Computed values

1. sodium nickel trifluoride (Pm-3m): r2SCAN V/N 12.1 Å³/atom; vs expt.: NaNiF3 (Pnma): volume 11.42 Å³/atom (293 K, diffraction)
2. B2 CoGa (Pm-3m), at a pressure of 15 GPa: HSE06 V/N 10.7 Å³/atom; vs expt.: CoGa (Pm-3m) at ambient pressure: volume 11.98 Å³/atom (diffraction)
3. Pt3AgIn2 (P4/mmm): r2SCAN V/N 17.2 Å³/atom
4. CoAg6Cu5 intermetallic (Immm): PBEsol V/N 14.0 Å³/atom